Task: estimate the PBE0@PBE result for MgSb2O6 (space group P42/mnm) (+1.5% biaxial strain in the (001) plane).
Answer: calculated bandgap 3.3 eV
As measured, unstrained MgSb2O6 (P42/mnm) has an optical gap of 4.3 eV (powder, optical).

Q: What does revTPSS give for Ti3Co3GeSi2 (space group P-6) (-2.4% uniaxial strain along [1-100])?
A: The calculated bandgap is 0.0 eV.